Calculated properties

Crystal & Symmetry & System & Theory & Result & experiment \\
\hline
GaP & P42/mnm & - & PBEsol & cell volume per atom 21.2 Å^3/atom & GaP (F-43m): volume = 20.24 Å³/atom (diffraction) \\
Cs2SeCl4Br2 & I4/mmm, no. 139 & +3% (001) biaxial strain, out-of-plane dimension fixed & HSE06 & calculated band gap 2.98 eV & - \\